First-principles data

Task: estimate the PBE+D3(BJ) result for NbWS4 (P-6m2).
Answer: unit-cell edge length a 3.223 Å, length of lattice vector c 11.99 Å, mass density 6.234 g cm⁻³, average distance from each atom to its closest neighbor 2.435 Å and mean S–neighbor distance (3 nearest neighbors) 2.435 Å

Q: What does TPSS give for K$_{2}$SnGeSb$_{2}$ (No. 156) (SL with (m, n) = (2, 2))?
A: The E$_{f}$ is -0.31 eV per atom.

Task: estimate the DFT-LDA result for a sheet of CoO2 (two layers, parallel, O over a deeper O).
Answer: density of states within about 0.2 eV of the Fermi energy 0.860 states/eV per atom, electron spin polarization in an energy window around E$_{F}$ -50.12 % and maximum site-projected spin moment 0.624 μ_B

Task: estimate the r2SCAN meta-GGA result for Nb$_{2}$CN (No. 187) (SL with (m, n) = (2, 2)).
Answer: calculated band-gap energy 0.00 eV

Q: What does optB88-vdW give for cubic Laves phase HfCo$_{2}$?
A: The density of states within about 0.4 eV of the Fermi energy is 1.362 states/eV per atom, the electron spin polarization in an energy window around E$_{F}$ is -9.59 % and the maximum site-projected spin moment is 0.201 μ_B.

Task: estimate the r2SCAN+rVV10 result for a sheet of Bi2SSe2 (two layers, turned 180°, Se over Bi).
Answer: electron affinity χ 5.05 eV

Task: estimate the DFT (PBE) result for rock-salt ZrN (Fm-3m) (remark: doubtful).
Answer: mean atomic volume 12.1 Å^3/atom
Measurements on it find a volume of 11.99 Å³/atom (diffraction).

Q: What does PET-OMAD-S (machine-learned potential) give for cubic BaSnO3 (Pm-3m)?
A: The mean atomic volume is 14.0 Å^3/atom.
When BaSnO3 (Pm-3m) is measured, the volume is 13.87 Å³/atom (diffraction).

Task: estimate the DFT (PBE) result for Li4BaNaSi2 (Pmm2) (1 + 1 superlattice).
Answer: mean Na–neighbor distance (12 nearest neighbors) 3.424 Å

Q: What does DFT (PBE) give for LaYGe4 (P6/mmm) (1 + 1 superlattice) (remark: doubtful: it includes the strain energy of another functional's geometry)?
A: The E$_{f}$ is -0.58 eV per atom.

Task: estimate the PET-OMAD-S (machine-learned potential) result for Au$_{3}$CuSb$_{4}$ (No. 10).
Answer: E$_{f}$ -0.02 eV per atom

Q: What does PET-OMat-S (machine-learned potential) give for ZrNbCN (No. 25) (SL with (m, n) = (4, 4))?
A: The mean atomic volume is 11.9 Å^3/atom.

Task: estimate the DFT (PBE) result for TaNbN2 (Pmm2) (2 + 2 superlattice).
Answer: mean Ta–neighbor distance (6 nearest neighbors) 2.234 Å

Q: What does PBE+D3(BJ) give for CdMgZn2S4 (P3m1)?
A: The reciprocal of the direction-averaged inverse hole effective mass is 0.541 m_e.

Task: estimate the rVV10 result for a sheet of NbS2 (two layers, parallel, S over Nb).
Answer: calculated band-gap energy 0.00 eV

Q: What does PBE+D3(BJ) give for a sheet of Pt2STe (two layers, parallel, S over Te) (remark: doubtful)?
A: The geometric thickness (center to center of the outermost atoms) is 10.80 Å and the vertical separation of the two layer centers is 6.903 Å.

Q: What does DFT (PBE) give for PtNiGe$_{2}$ (No. 26)?
A: The mass density is 10.83 g cm⁻³, the average distance from each atom to its closest neighbor is 2.426 Å, the unit-cell edge length a is 3.598 Å, the cell length b is 6.060 Å, the length of lattice vector c is 5.610 Å and the mean Ni–neighbor distance (10 nearest neighbors) is 2.637 Å.

Task: estimate the DFT (PBEsol) result for NaLaTiSnO$_{6}$ (No. 99) (SL with (m, n) = (1, 1)) (remark: doubtful).
Answer: reciprocal of the direction-averaged inverse hole effective mass 1.899 m_e

Task: estimate the PET-OMAD-S (machine-learned potential) result for Nb$_{2}$TiCN$_{2}$ (No. 6).
Answer: E$_{f}$ -1.00 eV per atom

Q: What does PBE+D3 give for a sheet of BiSbTe3 (remark: doubtful)?
A: The electron affinity χ is 4.31 eV.

Task: estimate the r2SCAN meta-GGA result for SrNaIn$_{2}$ (No. 225).
Answer: density of states within about 0.4 eV of the Fermi energy 0.455 states/eV per atom

Task: estimate the DFT (PBEsol) result for manganese arsenide (No. 62).
Answer: mass density 7.954 g cm⁻³, average distance from each atom to its closest neighbor 2.331 Å, unit-cell edge length a 5.406 Å, cell length b 3.365 Å, length of lattice vector c 5.962 Å and mean As–neighbor distance (8 nearest neighbors) 2.535 Å
In experiments on MnAs (P63/mmc), the density is 6.18 g/cm³.

Task: estimate the SevenNet-0+D3(BJ) (machine-learned potential) result for Al$_{2}$Ga$_{2}$SbAs$_{3}$ (No. 160).
Answer: K$_{0}$ 60 GPa

Q: What does PBEsol+D3 give for a two-dimensional structure of SbBiSeTe$_{2}$ (bilayer, parallel stacking, Te over Se)?
A: The calculated direct gap E$_{g}$,dir is 0.418 eV.